HSE06+D3(BJ) gives 3R-molybdenum diselenide (uniaxially strained by +0.75% along [11-20]) a calculated minimum direct band gap of 1.880 eV. Experiment gives unstrained MoSe2 (P63/mmc) a smallest direct gap of 1.57 eV (300 K, A exciton transition energy, exciton binding not added).

M06-SX predicts that Ca2In2Se5 [P-3m1] has a calculated minimum direct band gap of 1.304 eV.

WC gives BaMg2O3 [Immm, orthorhombic] (at p = 4 GPa) a calculated minimum direct band gap of 3.468 eV.

HISS+SOC predicts that Li3NbO4 (lithium orthoniobate) [I4/mmm, tetragonal] (at p = 4.5 GPa) has a calculated minimum direct band gap of 3.459 eV.

HSE06 predicts that Hg3ZnTe4 [Pm] (-1.2% uniaxial strain along [100]) has a calculated minimum direct band gap of 0.448 eV.

HSE06 predicts that fluorite-type SnO2 [Fm-3m] has a calculated minimum direct band gap of 3.329 eV and a total energy with respect to the Pnma structure of 125.0 meV per atom. When SnO2 (P42/mnm) is measured, the band gap is 3.7 eV (n-type).

GW (G0W0 from r2SCAN) predicts that ordered Sn0.75Ge0.25O2 [Pmmm, orthorhombic] has a calculated minimum direct band gap of 2.890 eV.

r2SCAN0 predicts that Hf3SSe5 [P3m1, trigonal] has a calculated minimum direct band gap of 2.989 eV.

HSE06 predicts that theta-alumina (+2.4% [100] uniaxial strain, lateral dimensions fixed) has a calculated minimum direct band gap of 6.643 eV. Experimentally, unstrained Al2O3 (R-3c) has a band gap of 8.8 eV.

LDA predicts that CsLi2F3 [I4/mmm, tetragonal] has a calculated minimum direct band gap of 7.519 eV.

vdW-DF-cx gives HfPb2GeO8 [Cmm2] a calculated minimum direct band gap of 0.308 eV.

HSE06 predicts that Hg3ZnSeTe3 [Pmm2, orthorhombic] (+1.6% biaxial strain parallel to (001)) has a calculated minimum direct band gap of 0.289 eV.

r2SCAN gives AlIn2GaO6 [P-6m2, hexagonal] (at the lattice parameters of ScIn2GaO6) a calculated minimum direct band gap of 2.144 eV.

LDA gives chalcopyrite InGaP2 [I-42d] a calculated minimum direct band gap of 1.117 eV. Measurements on InGaP2 (alloy, F-43m) find a band gap of 1.9 eV (295 K).

HSE06 gives Zn2ZrO4 [Imma, orthorhombic] a calculated minimum direct band gap of 4.350 eV.

DSH predicts that Na3SbSe4 [I-42m] has a calculated minimum direct band gap of 3.707 eV.